[PBEsol] Si3CGe2 (P3m1), at 4 GPa: cell volume per atom = 17 A^3/atom
[PBE] Mg4As2O9 (P-3c1), -2.4% biaxial strain in the (0001) plane: cell volume per atom = 10 A^3/atom
[PBE] B1 ZrC: cell volume per atom = 13 A^3/atom [experiment: volume = 12.98 Å³/atom (298 K, diffraction)]
[PBE] NbSi4C5 (I-4m2, no. 119), -0.5% strain applied along the [001] axis: cell volume per atom = 11 A^3/atom
[PBEsol] Pd3Nb2S8 (Pbam): cell volume per atom = 20 A^3/atom
[PBE] wurtzite GaP (P63mc), +1.6% uniaxial strain along [11-20]: cell volume per atom = 21 A^3/atom [experiment: unstrained GaP (F-43m): volume = 20.24 Å³/atom (diffraction)]
[PBE+D3(BJ)] Sn3S5Se (P3m1, no. 156): cell volume per atom = 23 A^3/atom
[CHGNet 0.3.0 (machine-learned potential)] Fe2CoPd (P4/mmm, no. 123), (001)-plane biaxial strain: -1%: cell volume per atom = 13 A^3/atom
[r²SCAN+rVV10] ordered Sn0.5Ge0.5Se0.25Te0.75 (Pm, no. 6): cell volume per atom = 29 A^3/atom
[PET-OMAD-S (machine-learned potential)] ordered PbS0.375Se0.625 (P2/m, no. 10): cell volume per atom = 27 A^3/atom
[PBEsol] Ba2CoWO6 (Fm-3m): cell volume per atom = 13 A^3/atom [experiment: volume = 13.30 Å³/atom (diffraction)]
[CHGNet 0.3.0 (machine-learned potential)] Pb2GaTaN4 (P4mm, no. 99), under 6 GPa pressure: cell volume per atom = 15 A^3/atom